Task: estimate the r²SCAN+D3(BJ) result for Ga3SeTe2 (Cm, no. 8).
Answer: calculated Eg (direct) 1.100 eV
Experimentally, Ga3SeTe2 (alloy, C2/m) has a band gap of 1.78 eV (nanostructure, room-temperature photoluminescence).